First-principles data

1. trigonal Rh$_2$Ir$_7$C [P$\bar{3}$m1, trigonal]: DFT-r2SCAN volumetric mass density 19.45 g/cm³, cohesive energy 6.67 eV/atom, DOS(E$_F$) 0.877 per eV per atom
2. orthorhombic sodium metasilicate (Na$_2$SiO$_3$) [Cmc2$_1$, orthorhombic]: DFT-r2SCAN volumetric mass density 2.65 g/cm³, energy relative to competing phases -52 meV/atom, cohesive energy 5.11 eV/atom [experimental value: density 2.61 g/cm³ (orthorhombic, 293 K)]
3. Sb2O3 [Cmc21]: DFT-HSE06 computed band gap 3.85 eV [experimental value: Sb2O3 (Fd-3m): optical gap 4.0 eV (roughly, for indirect transitions, at an unstated temperature, by optical measurements)]
4. K2Sr2Pt [P-3m1]: DFT-r2SCAN ΔE$_f$ -0.39 eV/atom
5. Zn4Be3Si3O12S [P-43n]: DFT-r2SCAN (remark: without LO-TO splitting) ω$_{max}$(Γ) 1013 1/cm
6. hexagonal KTaTe$_3$ [P6$_3$/mmc, hexagonal]: r2SCAN+rVV10, for the best-conducting or the mean polarisation lowest plasmon energy for the most conductive or the average polarisation 15.35 eV
7. rhombohedral ScRh$_3$Si$_7$ [R$\bar{3}$c, rhombohedral]: DFT-r2SCAN ΔE$_f$ -0.66 eV/atom
8. orthorhombic KLaSnSe$_3$ [Pnma, orthorhombic]: DFT-HSE06 computed band gap 1.35 eV